{"compound": "InAl2P2As", "space_group": "#119", "system": "-2.4% [110] uniaxial strain", "method": "PET-OMAD-S (machine-learned potential)", "Tr(κL)/3 at room temperature [W/m-K]": 23.57, "lattice thermal conductivity κ⊥ (normal to c) at room temperature [W/m-K]": 27.02, "average lattice thermal conductivity of the isotopically pure crystal at room temperature [W/m-K]": 23.62}
{"compound": "AgAuAl2O4", "space_group": "#187", "system": "+2% [0001] uniaxial strain", "method": "PET-OMat-S (machine-learned potential)", "Tr(κL)/3 at room temperature [W/m-K]": 26.18, "lattice thermal conductivity κ⊥ (normal to c) at room temperature [W/m-K]": 30.34, "c-axis component of the lattice thermal conductivity tensor at room temperature [W/m-K]": 17.86, "average lattice thermal conductivity of the isotopically pure crystal at room temperature [W/m-K]": 26.35}
{"compound": "Mg2CdZn2O5", "space_group": "#166", "system": "-0.75% [1-100] uniaxial strain", "method": "PET-MAD-S 1.6 (machine-learned potential)", "remark": "doubtful: the result may have an error that comes from the set-up or the analysis", "Tr(κL)/3 at room temperature [W/m-K]": 6.508, "lattice thermal conductivity κ⊥ (normal to c) at room temperature [W/m-K]": 7.279, "c-axis component of the lattice thermal conductivity tensor at room temperature [W/m-K]": 4.966, "average lattice thermal conductivity of the isotopically pure crystal at room temperature [W/m-K]": 6.617}
{"compound": "CdSnAs2", "space_group": "#115", "method": "PET-OMAD-S (machine-learned potential)", "Tr(κL)/3 at room temperature [W/m-K]": 9.862, "lattice thermal conductivity κ⊥ (normal to c) at room temperature [W/m-K]": 10.13, "c-axis component of the lattice thermal conductivity tensor at room temperature [W/m-K]": 9.317, "average lattice thermal conductivity of the isotopically pure crystal at room temperature [W/m-K]": 10.16, "measured": "CdSnAs2 (I-42d): thermal conductivity 7.5 W/(m K) (polycrystal, 300 K); CdSnAs2 (chalcopyrite, I-42d): thermal conductivity 4 W/(m K) (300 K)"}
{"compound": "half-Heusler TiCoAs", "system": "under 16 GPa", "method": "PET-OMat-S+D3(BJ) (machine-learned potential)", "Tr(κL)/3 at room temperature [W/m-K]": 46.87, "average lattice thermal conductivity of the isotopically pure crystal at room temperature [W/m-K]": 47.92}
{"compound": "Sc5Al2N7", "space_group": "#166", "system": "biaxially strained by +1.5% in the (0001) plane", "method": "PET-OMAD-S (machine-learned potential)", "Tr(κL)/3 at room temperature [W/m-K]": 13.29, "lattice thermal conductivity κ⊥ (normal to c) at room temperature [W/m-K]": 13.23, "c-axis component of the lattice thermal conductivity tensor at room temperature [W/m-K]": 13.43, "average lattice thermal conductivity of the isotopically pure crystal at room temperature [W/m-K]": 13.30}
{"compound": "YLuNi2Sb2", "space_group": "#115", "system": "1:1 superlattice", "method": "PET-OMat-S (machine-learned potential)", "Tr(κL)/3 at room temperature [W/m-K]": 5.743, "lattice thermal conductivity κ⊥ (normal to c) at room temperature [W/m-K]": 5.838, "c-axis component of the lattice thermal conductivity tensor at room temperature [W/m-K]": 5.553, "average lattice thermal conductivity of the isotopically pure crystal at room temperature [W/m-K]": 5.834}
{"compound": "ordered Ge0.25Si0.75", "space_group": "#115", "method": "PBEsol", "remark": "doubtful: two programs disagree under PBEsol", "Tr(κL)/3 at room temperature [W/m-K]": 72.16, "c-axis component of the lattice thermal conductivity tensor at room temperature [W/m-K]": 65.40, "average lattice thermal conductivity of the isotopically pure crystal at room temperature [W/m-K]": 79.48, "measured": "Ge0.25Si0.75 (alloy, amorphous): thermal conductivity 0.76 W/(m K) (298 K, cross-plane, sputtered film), thermal conductivity 0.76 W/(m K) (298 K, sputtered film, out-of-plane)"}
{"compound": "ordered In0.5Ga0.5P", "space_group": "#115", "system": "4:4 superlattice", "method": "PET-OMAD-S (machine-learned potential)", "Tr(κL)/3 at room temperature [W/m-K]": 25.80, "lattice thermal conductivity κ⊥ (normal to c) at room temperature [W/m-K]": 29.38, "c-axis component of the lattice thermal conductivity tensor at room temperature [W/m-K]": 18.64, "average lattice thermal conductivity of the isotopically pure crystal at room temperature [W/m-K]": 26.41}
{"compound": "ordered Cd0.25Hg0.75S", "space_group": "#215", "method": "PET-OMat-S (machine-learned potential)", "Tr(κL)/3 at room temperature [W/m-K]": 1.150, "average lattice thermal conductivity of the isotopically pure crystal at room temperature [W/m-K]": 1.155}
{"compound": "GaAl2Sb3", "space_group": "#21", "method": "PET-OMAD-S (machine-learned potential)", "Tr(κL)/3 at room temperature [W/m-K]": 28.76, "average lattice thermal conductivity of the isotopically pure crystal at room temperature [W/m-K]": 29.25}
{"compound": "ordered Hf0.5Zr0.5S2", "space_group": "#164", "system": "1:1 superlattice", "method": "r2SCAN+D3(BJ)", "Tr(κL)/3 at room temperature [W/m-K]": 11.57, "lattice thermal conductivity κ⊥ (normal to c) at room temperature [W/m-K]": 16.60, "average lattice thermal conductivity of the isotopically pure crystal at room temperature [W/m-K]": 11.73}
{"compound": "Si3Ge5", "space_group": "P-43m", "method": "PET-OMat-S (machine-learned potential)", "Tr(κL)/3 at room temperature [W/m-K]": 58.85, "average lattice thermal conductivity of the isotopically pure crystal at room temperature [W/m-K]": 68.43}
{"compound": "ScGaAl2N4", "space_group": "P-42m", "system": "+1.5% biaxial strain in the (001) plane", "method": "PET-MAD-S 1.6+D3(BJ) (machine-learned potential)", "Tr(κL)/3 at room temperature [W/m-K]": 79.22, "lattice thermal conductivity κ⊥ (normal to c) at room temperature [W/m-K]": 80.11, "c-axis component of the lattice thermal conductivity tensor at room temperature [W/m-K]": 77.45, "average lattice thermal conductivity of the isotopically pure crystal at room temperature [W/m-K]": 81.35}
{"compound": "MgZnO2", "space_group": "P63mc", "system": "at 9 GPa", "method": "PET-MAD-S 1.6 (machine-learned potential)", "Tr(κL)/3 at room temperature [W/m-K]": 37.11, "lattice thermal conductivity κ⊥ (normal to c) at room temperature [W/m-K]": 43.37, "c-axis component of the lattice thermal conductivity tensor at room temperature [W/m-K]": 24.57, "average lattice thermal conductivity of the isotopically pure crystal at room temperature [W/m-K]": 40.92}
{"compound": "HfSiO4", "space_group": "#141", "system": "biaxially strained by -1.5% in the (001) plane", "method": "PET-OMat-S+D3(BJ) (machine-learned potential)", "Tr(κL)/3 at room temperature [W/m-K]": 19.52, "lattice thermal conductivity κ⊥ (normal to c) at room temperature [W/m-K]": 19.21, "c-axis component of the lattice thermal conductivity tensor at room temperature [W/m-K]": 20.12, "average lattice thermal conductivity of the isotopically pure crystal at room temperature [W/m-K]": 19.67, "measured": "unstrained HfSiO4 (I41/amd): thermal conductivity 13.3 W/(m K) (polycrystal, 97.6% dense, 303 K, laser flash and hot disk), thermal conductivity 11 W/(m K) (polycrystal, 295 K)"}